BaMn3O6 (C2/m) was studied in DFT (r2SCAN), where its formation energy from the elements equals -2.30 eV per atom.

As measured, KAlSi3O8 (P-1) has a formation enthalpy of -3968.1 kJ/mol (microcline, 298 K). Within r2SCAN0, microcline KAlSi3O8 is found to have a formation energy from the elements of -3.12 eV per atom.

Within DFT (PBE), Mn3Co3NiSn (Pmm2) is found to have a formation energy from the elements of -0.04 eV per atom.

Within DFT (r2SCAN), Cu5Ti2I13 (P1) is found to have a formation energy from the elements of -0.50 eV per atom.

When SiAs2 (Pbam) is measured, the formation enthalpy is -11.1 kJ/mol (298 K, direct synthesis drop calorimetry). Within r2SCAN+rVV10, silicon diarsenide (P3) is found to have a formation energy from the elements of 0.01 eV per atom.

Experiment gives CoAl (Pm-3m) a formation enthalpy of -0.56 eV/atom. B2 cobalt aluminide (Pm-3m) was studied in DFT (r2SCAN), where its formation energy from the elements equals -0.54 eV per atom.

AgCd2GaTe4 (I-4) was studied in hybrid DFT (HSE06), where its formation energy from the elements equals -0.49 eV per atom.

CsLuSe2 (P63/mmc) was studied in DFT (r2SCAN), where its formation energy from the elements equals -1.95 eV per atom.

K2AuBS4 (I4/mcm) (no spin) was studied in DFT (r2SCAN), where its formation energy from the elements equals -0.82 eV per atom.

When TiO2 (TiO2 type) is measured, the formation enthalpy is -945 kJ/mol, or -3.26 eV/atom. Within r2SCAN+rVV10, TiO2(B) (C2/m) is found to have a formation energy from the elements of -3.37 eV per atom.

ZnIn2I4 (P2_1) was studied in r2SCAN+rVV10, where its formation energy from the elements equals -0.57 eV per atom.

Within DFT (r2SCAN), MgNb2H6 (R-3m) is found to have a formation energy from the elements of -0.32 eV per atom.

RbCu4Cl5 (I-4) was studied in hybrid DFT (HSE06), where its formation energy from the elements equals -0.91 eV per atom.

Within r2SCAN+U, Na2Co5I12 (P2/m) is found to have a formation energy from the elements of -0.52 eV per atom.

Within DFT (PBE), Li6B5 (P-6m2) is found to have a formation energy from the elements of -0.19 eV per atom.

Within optB86b-vdW, Rb2MgSbI (P4/nmm) is found to have a formation energy from the elements of -0.97 eV per atom.

rubidium ferrite (Fd-3m) was studied in r2SCAN+U, where its formation energy from the elements equals -1.69 eV per atom.

V2O2(OH)3 (Cm) was studied in DFT (r2SCAN), where its formation energy from the elements equals -1.94 eV per atom.

RhAuSnBi3 (Cm) was studied in DFT (r2SCAN), where its formation energy from the elements equals -0.06 eV per atom.

ZnAl3TiN5 (R3m) was studied in hybrid DFT (HSE06), where its formation energy from the elements equals -1.21 eV per atom.

Within DFT (r2SCAN), Hf3Al2 (P42/mnm) is found to have a formation energy from the elements of -0.38 eV per atom.

Ta2V3Ga (P6_3/mmc) was studied in DFT (r2SCAN), where its formation energy from the elements equals -0.20 eV per atom.

GdRhO3 (Pnma) was studied in DFT (r2SCAN), where its formation energy from the elements equals -2.38 eV per atom.

Within r2SCAN+U, Ra3BaCo4O12 (Imm2) is found to have a formation energy from the elements of -1.91 eV per atom.